First-principles data

According to PBEsol, HfCo$_{6}$Ge$_{6}$ (space group P6/mmm, hexagonal) ((0001) in-plane biaxial strain of -2.4%) has a V/N of 12.2 A^3/atom. At the RPBE level, half-Heusler lanthanum platinum bismuthide shows a V/N of 28.9 A^3/atom. According to PET-OMat-S+D3(BJ) (machine-learned potential), zinc-blende ZnS (space group F-43m) has a V/N of 19.5 A^3/atom. Experiment gives ZnS (F-43m) a volume of 19.84 Å³/atom (diffraction). According to optB88-vdW, W$_{2}$MoS$_{3}$Se$_{3}$ (space group Cm, monoclinic) ((001) in-plane biaxial strain of -0.75%) has a V/N of 19.8 A^3/atom. According to PBEsol, InBP2 (space group P-4m2) has a V/N of 17.5 A^3/atom. According to PBEsol, delta-tantalum nitride has a V/N of 10.5 A^3/atom. Experiment gives TaN (P6/mmm) a volume of 11.28 Å³/atom (diffraction). At the PBE level, HfGeTi$_{2}$O$_{8}$ (space group P422, tetragonal) shows a V/N of 10.1 A^3/atom. According to PBEsol, Al$_{2}$Cu (space group P4/mmm, tetragonal) (external pressure of 9 GPa) has a V/N of 14.7 A^3/atom. Measurements on Al2Cu (I4/mcm) at ambient pressure find a volume of 14.96 Å³/atom (diffraction). According to PBE+U, K₃Mn₂O₆Y (space group Pnnm) has a V/N of 19.5 A^3/atom. According to PBE, nickel diarsenide (NiAs$_{2}$) (space group Fm$\bar{3}$m, cubic) (+1% uniaxial deformation along [110]) has a V/N of 17.1 A^3/atom. Experiment gives unstrained NiAs2 (Pnnm) a volume of 16.29 Å³/atom (diffraction). According to PBEsol, K$_{2}$CoSe$_{2}$ (space group Ibam, orthorhombic) (AFM, alternating (010) planes) has a V/N of 27.3 A^3/atom. According to PBEsol, WTi$_{2}$ (space group I4/mmm, tetragonal) ((001) in-plane biaxial strain of +0.75%) has a V/N of 16.1 A^3/atom. At the PET-OMAD-S (machine-learned potential) level, Pb$_{2}$SiSe$_{4}$ (space group P2$_{1}$/c, monoclinic) ((001) in-plane biaxial strain of -0.75%) shows a V/N of 27.5 A^3/atom. Measurements on unstrained Pb2SiSe4 (P21/c) find a volume of 27.97 Å³/atom (diffraction). According to vdW-DF2, Ba$_{2}$RuNbO$_{6}$ (space group P4/mmm, tetragonal) has a V/N of 14.6 A^3/atom. At the LDA+SOC level, Si$_{2}$GeSn (space group P3m1, trigonal) (external pressure of 2 GPa) shows a V/N of 22.8 A^3/atom. According to PBE, rocksalt calcium selenide (space group Fm$\bar{3}$m, cubic) has a V/N of 26.4 A^3/atom. At the PBEsol level, MnRu$_{2}$Al (space group I4/mmm, tetragonal) ((001) in-plane biaxial strain of -3%) shows a V/N of 12.5 A^3/atom. According to PBEsol, PtAuGe$_{2}$ (space group Pnnm, orthorhombic) has a V/N of 17.9 A^3/atom. At the PBEsol level, GeSi$_{2}$ (space group Cm, monoclinic) (+2% uniaxial deformation along [100]) shows a V/N of 21.2 A^3/atom. According to r2SCAN, Sr$_{2}$TiNbO$_{6}$ (space group P4/mmm, tetragonal) has a V/N of 12.6 A^3/atom. At the SevenNet-l3i5 (machine-learned potential) level, In$_{2}$GaSb$_{3}$ (space group P3m1, trigonal) ((10$\bar{1}$0) in-plane biaxial strain of +3%) shows a V/N of 35.6 A^3/atom. At the revTPSS level, Sn5Ge3Pb2 (space group Cm) shows a V/N of 32.0 A^3/atom. At the rigid-ion Morse (force field) level, GeSi$_{3}$O$_{8}$ (space group C2, monoclinic) shows a V/N of 14.5 A^3/atom. According to GFN1-xTB (tight binding), beta-gallium oxide ((001) in-plane biaxial strain of +2%) has a V/N of 11.5 A^3/atom. In experiments on unstrained Ga2O3 (C2/m), the volume is 10.44 Å³/atom (273 K, diffraction). At the PBE+D3(BJ) level, WSSe (space group Pm, monoclinic) ((001) in-plane biaxial strain of -3.6%) shows a V/N of 17.6 A^3/atom. At the PBE level, Al3AsSb2 (space group P3m1) (-3% uniaxial strain along [11-20]) shows a V/N of 27.5 A^3/atom. At the PBE level, BaPbSn$_{2}$O$_{6}$ (space group Amm2, orthorhombic) shows a V/N of 14.4 A^3/atom. At the rigid-ion Morse (force field) level, germanium dioxide (GeO$_{2}$) (space group C2, monoclinic) shows a V/N of 22.4 A^3/atom. When GeO2 (P42/mnm) is measured, the volume is 9.22 Å³/atom (diffraction). At the PET-OMat-S (machine-learned potential) level, Ga$_{3}$N$_{2}$P (space group P3m1, trigonal) shows a V/N of 14.5 A^3/atom. According to PBEsol, Pb2BiTaO6 (space group Amm2) (+1.5% biaxial strain in the (100) plane) has a V/N of 17.0 A^3/atom. At the PBE level, Li$_{2}$PtSb (space group F$\bar{4}$3m, cubic) shows a V/N of 16.1 A^3/atom. At the PBEsol level, Al6P3AsSb2 (space group Pm) shows a V/N of 23.5 A^3/atom.